{"formula": "CaCs2H4", "sg": "I4/mmm", "case": "neutral calcium interstitial, 35-atom simulation cell", "xc": "PBEsol0", "remark": "doubtful: the moment doesn't fit the electron count, so bands are partly filled on this k-mesh", "calculated largest spacing between adjacent energy levels near the Fermi level [eV]": 3.514, "calculated E_LUMO − E_HOMO [eV]": 0.000, "net μ_spin per cell [μB]": 1, "max. atomic spin moment m_s [μB]": 0.130}
{"formula": "titanium trisulfide (TiS3)", "sg": "P21/m", "case": "nickel-for-sulfur substitution (site 3 of 3), 1 of 24 replaced", "measured": "undoped TiS3 (P21/m): band gap 1.07 eV (optical absorption)", "xc": "mBJ", "calculated largest spacing between adjacent energy levels near the Fermi level [eV]": 0.850, "calculated E_LUMO − E_HOMO [eV]": 0.850}